{"compound": "AgCrS2", "space_group": "R3m, no. 160", "system": "+2% uniaxial strain along [0001], other dimensions held", "method": "DFT (PBE)", "maximum local spin moment [μB]": 2.726, "strain energy [meV atom⁻¹]": 3.141, "applied uniaxial stress (σ > 0 for tension) [GPa]": 2.980, "observed": "unstrained AgCrS2 (R3m): ordered moment 2.66 μB (for Cr, 1.5 K, neutron powder diffraction)"}
{"compound": "ZnSiN2", "space_group": "P3m1, no. 156", "method": "DFT (PBE)", "remark": "doubtful: it includes the strain energy of another functional's geometry", "formation energy per atom [eV/atom]": -0.46}
{"compound": "Ga3TeSeS", "system": "2D form", "method": "r2SCAN meta-GGA", "ionization potential [eV]": 5.88}
{"compound": "FeNi2", "space_group": "I4/mmm, no. 139", "method": "DFT (PBEsol)", "total magnetic moment per atom [μB per atom]": 1.28, "observed": "FeNi2 (alloy, Fm-3m): saturation moment per atom 1.444 μB (2 K, SQUID)"}
{"compound": "delta′-NbN", "system": "started as NiAs type", "method": "r2SCAN meta-GGA", "mass density [g/cc]": 8.191, "mean nearest-neighbor separation [Å]": 2.234, "a-axis lattice constant [Å]": 2.925, "c [Å]": 5.849, "minimum distance from Nb to any other atom [Å]": 2.234, "observed": "a = 2.968, c = 5.535 Å (δ (NbN II), hexagonal, X-ray powder diffraction); NbN (hexagonal): density 8.43 g/cm³"}
{"compound": "γ-GaSe", "space_group": "R3m", "system": "-2% biaxial strain in the (0001) plane", "method": "r²SCAN+D3(BJ)", "cell volume per atom [Å³ per atom]": 23.8, "observed": "unstrained GaSe (P63/mmc): volume 24.13 Å³/atom (diffraction)"}
{"compound": "SrCaHf2O6", "space_group": "I-42m, no. 121", "method": "r2SCAN meta-GGA", "cell volume per atom [Å³ per atom]": 13.3}
{"compound": "SnGe", "space_group": "F-43m", "method": "DFT (PBE)", "mass density [g/cc]": 5.296, "mean nearest-neighbor separation [Å]": 2.691, "a-axis lattice constant [Å]": 6.214, "average Sn-site bond length (4 nearest neighbors) [Å]": 2.691}
{"compound": "LaScSi2O7", "space_group": "C2, no. 5", "method": "DFT (PBE)", "electron effective mass m* [m0]": 2.48}
{"compound": "Co2PCl", "space_group": "P3m1", "method": "PET-OMat-S (machine-learned potential)", "lowest zone-center optical phonon frequency (negative if imaginary) [1/cm]": 48.09}
{"compound": "cristobalite-like BPO4", "system": "-1.5% uniaxial strain along [110]", "method": "DFT (PBE)", "electron effective mass m* [m0]": 0.58}
{"compound": "Mg3Sb2", "space_group": "P-3m1", "system": "-1% biaxial strain in the (10-10) plane", "method": "SevenNet-0+D3(BJ) (machine-learned potential)", "cell volume per atom [Å³ per atom]": 25.1, "observed": "unstrained Mg3Sb2 (P-3m1): volume 26.18 Å³/atom (diffraction)"}
{"compound": "Ga2AlN3", "space_group": "P63mc", "method": "WC", "remark": "doubtful: it includes the strain energy of another functional's geometry", "formation energy per atom [eV/atom]": -0.81}
{"compound": "VSiC2", "space_group": "P3m1, no. 156", "method": "MACE-MPA-0 (machine-learned potential)", "formation energy per atom [eV/atom]": -0.03}
{"compound": "TaNbVSi6", "space_group": "P2, no. 3", "method": "DFT (PBE)", "mass density [g/cc]": 6.444, "mean nearest-neighbor separation [Å]": 2.534, "a-axis lattice constant [Å]": 4.714, "b [Å]": 6.525, "c [Å]": 4.756, "β angle of the conventional unit cell [deg]": 119.7}
{"compound": "Th2P2SeS", "space_group": "P21/m, no. 11", "system": "at 2 GPa", "method": "r2SCAN meta-GGA", "a-axis lattice constant [Å]": 8.069, "b [Å]": 4.005, "c [Å]": 8.228, "mass density [g/cc]": 7.957, "mean nearest-neighbor separation [Å]": 2.845, "shortest P–X distance (X in the first shell) [Å]": 2.616}
{"compound": "zinc-blende GaAs", "space_group": "F-43m", "method": "Tersoff (force field)", "G_H [GPa]": 38.61, "VRH-averaged elastic modulus E [GPa]": 98.58, "elastic stiffness coefficient c11 [GPa]": 123.9, "elastic stiffness coefficient c12 [GPa]": 48.32, "elastic stiffness coefficient c44 [GPa]": 39.18, "Poisson's ratio (Hill)": 0.277, "observed": "shear modulus 46.6 GPa, Young's modulus 117 GPa, C11 119 GPa (cubic, 298 K), C12 53.8 GPa (cubic, single crystal), C44 59.5 GPa (cubic), Poisson's ratio 0.29 (sphalerite)"}
{"compound": "MgAl", "space_group": "P4/mmm, no. 123", "method": "AM05", "remark": "doubtful: it includes the strain energy of another functional's geometry", "energy difference ΔE with respect to the R-3m ordered configuration [meV atom⁻¹]": -32.77}
{"compound": "YTaN2F2", "space_group": "P-4m2, no. 115", "method": "SevenNet-0 (machine-learned potential)", "lowest zone-center optical phonon frequency (negative if imaginary) [1/cm]": -107.3}
{"compound": "cubic PbZrO3", "space_group": "Pm-3m, no. 221", "system": "started as Pmmm", "method": "LAK", "remark": "doubtful: it includes the strain energy of another functional's geometry", "total-energy difference E − E_Pm-3m [meV atom⁻¹]": -0.03}
{"compound": "α-quartz GeO2", "method": "HSEsol", "theoretical bandgap energy [eV]": 5.24, "observed": "band gap 6.6 eV (hexagonal, quartz type)"}
{"compound": "HfMn4Al8", "space_group": "I4/mmm, no. 139", "method": "DFT (PBE)", "formation energy per atom [eV/atom]": -0.33}
{"compound": "CdI2-type HfSe2", "method": "GW (G0W0@PBEsol)", "theoretical minimum direct band gap [eV]": 2.066, "observed": "smallest direct gap 2.02 eV (1T, reflectivity)"}
{"compound": "VSnS4", "space_group": "P3m1, no. 156", "system": "spins alternating (0001) planes", "method": "PBE+D3(BJ)", "maximum local spin moment [μB]": 1.106, "relative energy vs. FM start [meV per V atom]": -0.12}
{"compound": "In3GaAs4", "space_group": "Pmm2", "method": "r²SCAN+rVV10", "G_H [GPa]": 32.12, "VRH-averaged elastic modulus E [GPa]": 82.42, "Poisson's ratio (Hill)": 0.283, "Vickers hardness predicted by an empirical model [GPa]": 4.850, "longitudinal wave velocity of the polycrystalline aggregate [km/s]": 4.373}
{"compound": "TaNbCN", "space_group": "Pm", "system": "+2% biaxial strain in the (001) plane", "method": "SevenNet-l3i5 (machine-learned potential)", "strain energy [meV atom⁻¹]": 16.54, "average in-plane normal stress (+ tensile, − compressive) [GPa]": 11.34}
{"compound": "WMoSe4", "space_group": "P21/m", "method": "r2SCAN meta-GGA", "remark": "doubtful: it includes the strain energy of another functional's geometry", "formation energy per atom [eV/atom]": -0.56}
{"compound": "D03 Cu3Al", "space_group": "Fm-3m, no. 225", "method": "DFT-LDA", "lowest zone-center optical phonon frequency (negative if imaginary) [1/cm]": 164.3}
{"compound": "In7AlAs8", "space_group": "Pmm2", "system": "+3% biaxial strain in the (001) plane", "method": "DFT (PBEsol)", "strain energy [meV atom⁻¹]": 10.37, "average in-plane normal stress (+ tensile, − compressive) [GPa]": 2.011}
{"compound": "Co2TiWO8", "space_group": "Amm2, no. 38", "system": "on the lattice of Co2ZrWO8", "method": "HSE06 hybrid DFT", "total magnetic moment per atom [μB per atom]": 0.67}
{"compound": "TaMoC2", "space_group": "P4/mmm", "method": "DFT (PBE)", "cell volume per atom [Å³ per atom]": 10.8}
{"compound": "Ga4PAs3", "space_group": "P3m1, no. 156", "method": "SevenNet-0 (machine-learned potential)", "formation energy per atom [eV/atom]": -0.36}